First-principles data

## BaCoP₂O₇ (P2₁/c)
r²SCAN+U results
volume: 14 Å³/atom
observed: BaCoP2O7 (P-1): volume = 12.73 Å³/atom (diffraction)

## Sc₂Fe₂Co₁₅ (R3̄m)
r2SCAN results
volume: 12 Å³/atom

## La₃Ge₇ (Cmmm)
r2SCAN results
volume: 24 Å³/atom

## NaLiAlF₅ (C2/c)
r2SCAN results
volume: 11 Å³/atom